- GeBiSbS4 (I-4m2): GGA-PBE density 5.175 g/cm³, mean distance to the nearest neighbour 2.716 Å, lattice constant a 5.561 Å, lattice constant c 11.03 Å, mean distance from the S site to its first shell of neighbours 2.770 Å
- MgTaO3 (Pm-3m): GGA-PBE density 6.572 g/cm³, mean distance to the nearest neighbour 2.166 Å, lattice constant a 4.000 Å, mean distance from the Mg site to its 12 nearest neighbours 2.828 Å
- KTaO3 (Pm-3m): GGA-PBEsol density 7.006 g/cm³, mean distance to the nearest neighbour 2.160 Å, lattice constant a 3.990 Å, mean distance from the K site to its 6 nearest neighbours 2.821 Å [experiment: density 7.022 g/cm³ (cubic perovskite, calculated from crystal structure), a = 3.989 Å (perovskite)]
- B2SbN (P-4m2): GGA-PBEsol density 5.551 g/cm³, mean distance to the nearest neighbour 1.864 Å, lattice constant a 2.710 Å, lattice constant c 6.410 Å, mean distance from the Sb site to its 4 nearest neighbours 2.710 Å
- Cd6S5Se (P3m1): LDA density 5.160 g/cm³, mean distance to the nearest neighbour 2.506 Å, lattice constant a 4.108 Å, lattice constant c 20.12 Å, mean distance from the Cd site to its 4 nearest neighbours 2.516 Å
- SnHfO4 (Cmmm): GGA-PBE density 7.882 g/cm³, mean distance to the nearest neighbour 2.093 Å, lattice constant a 6.847 Å, lattice constant b 6.897 Å, lattice constant c 3.223 Å, mean distance from the Sn site to its 6 nearest neighbours 2.100 Å
- hcp Pb: GGA-PBE density 10.83 g/cm³, mean distance to the nearest neighbour 3.542 Å, lattice constant a 3.542 Å, lattice constant c 5.849 Å, shortest distance from Pb to another atom 3.542 Å [experiment: a = 3.48, c = 5.59 Å (diffraction); Pb (cubic close-packed, Fm-3m): density 11.3 g/cm³]
- PdTe2 (Pa-3): rVV10 density 7.751 g/cm³, mean distance to the nearest neighbour 2.798 Å, lattice constant a 6.767 Å, mean distance from the Te site to its 3 nearest neighbours 2.798 Å [experiment: PdTe2 (CdI2 type, P-3m1): density 8.29 g/cm³ (polycrystal)]
- PdCuP (P-62m): GGA-PBEsol density 8.425 g/cm³, mean distance to the nearest neighbour 2.370 Å, lattice constant a 6.049 Å, lattice constant c 3.750 Å, mean distance from the Cu site to its 12 nearest neighbours 2.638 Å
- ZnSe (P6222): PBE+D3(BJ) density 5.868 g/cm³, mean distance to the nearest neighbour 2.487 Å, lattice constant a 3.955 Å, lattice constant c 9.047 Å, mean distance from the Zn site to its 2 nearest neighbours 2.487 Å [experiment: ZnSe (zincblende, F-43m): density 5.3 g/cm³ (300 K)]
- wurtzite CdSe (P63mc), started as Cmc21: r²SCAN density 5.492 g/cm³, mean distance to the nearest neighbour 2.657 Å, lattice constant a 4.343 Å, lattice constant c 7.084 Å, shortest distance from Cd to another atom 2.657 Å [experiment: density 5.655 g/cm³ (hexagonal, single crystal, 298 K), a = 6.05 Å]
- VZr2N3 (P-3m1): GGA-PBE (remark: doubtful) density 6.935 g/cm³, mean distance to the nearest neighbour 2.202 Å, lattice constant a 3.169 Å, lattice constant c 7.583 Å, mean distance from the V site to its 6 nearest neighbours 2.149 Å
- PbAl2SnO6 (Fm-3m): GGA-PBEsol density 7.577 g/cm³, mean distance to the nearest neighbour 2.023 Å, lattice constant a 7.472 Å, mean distance from the Al site to its 6 nearest neighbours 1.868 Å
- MgSnSeTe (P-6m2): r²SCAN+rVV10 density 4.099 g/cm³, mean distance to the nearest neighbour 2.724 Å, lattice constant a 4.485 Å, lattice constant c 16.26 Å, mean distance from the Mg site to its 3 nearest neighbours 2.697 Å
- BAlNP (R3m): GGA-PBEsol density 3.003 g/cm³, mean distance to the nearest neighbour 1.766 Å, lattice constant a 3.159 Å, lattice constant c 15.89 Å, mean distance from the B site to its first shell of neighbours 1.590 Å
- Ge5C7 (Pmm2): GGA-PBEsol density 5.650 g/cm³, mean distance to the nearest neighbour 1.846 Å, lattice constant a 2.968 Å, lattice constant b 3.149 Å, lattice constant c 14.06 Å, mean distance from the C site to its 4 nearest neighbours 1.854 Å